Simulation summary

crystal & space group & experiment & method & remark & result \\
\hline
CaHe2ZrF6 & Fm-3m & - & PBEsol & doubtful & mean electron mass 2.78 m_e \\
Pt2Ru & I4/mmm, tetragonal & - & r2SCAN & - & resistivity from phonons at 300 K (in the basal plane) 9.888 μΩ cm; resistivity from phonons at 300 K (along c) 14.84 μΩ cm; electron-phonon coupling constant λ 0.501; electrons' mean free path at 300 K 4.949 nm \\
wurtzite CdO & - & CdO (rocksalt, Fm-3m): highest zone-centre phonon 262 cm⁻¹ (infrared measurements) & vdW-DF3-opt2 & without LO-TO splitting & top optical phonon 427 cm-1 \\
NbZrCN & Pmma, orthorhombic & - & AM05 & doubtful: it includes the strain energy of another functional's geometry & energy of formation -1.1 eV/atom \\